r2SCAN run on ordered Hg0.4Zn0.6S0.4Te0.6 (Imm2) (remark: doubtful: the gap is so narrow that the bands may be inverted) finished: CBM effective mass = 0.06 m_e
BLYP run on Al4NiIrRu2 (R-3m), neutral Ir vacancy, 32-site supercell, all Δμ = 0 relative to the elemental phases (remark: doubtful: it includes the strain energy of another functional's geometry) finished: energy of formation = 1.83 eV
rev-vdW-DF2 run on ZrTiTe4 (C2/m) finished: formation energy = -0.80 eV per atom
r2SCAN+rVV10 run on ordered YIn0.5Al0.5N2 (Pm), Si substitutional on Al, substituted fraction x = 1/4 (remark: doubtful) finished: substitutional energy = 1.08 eV
HSE06 run on NiO (nickel monoxide) (R-3m) finished: calculated maximum gap around the Fermi energy = 4.513 eV, calculated energy gap between occupied and unoccupied states = 4.513 eV, highest spin moment of any atom = 1.700 μB [expt.: band gap = 4.0 eV (powder, O K-edge x-ray emission and absorption), ordered moment = 2 μB (rhombohedral, for Ni, neutron diffraction)]
r2SCAN run on B20 RuGe (P213), Cu substitutional on Ru, substituted fraction x = 1/16 finished: a-axis length = 4.851 Å, ⟨d⟩ from the doped site to its 13 NNs = 2.759 Å, relative variation of the volume per atom = -0.386 %
r2SCAN run on Sn2TaTi3 (P-3m1), (10-10) facet, d_slab = 12.1 Å finished: DOS near E_F (about ±0.2 eV) = 0.871 states/eV per atom
HSE06 run on Pt3CoFe4 (I4/mmm), (100) facet, d_slab = 3.8 Å (remark: doubtful: the cells may be in different spin or electronic states, so their differences needn't come from the stated change) finished: net magnetic moment μ = 2.11 μ_B/atom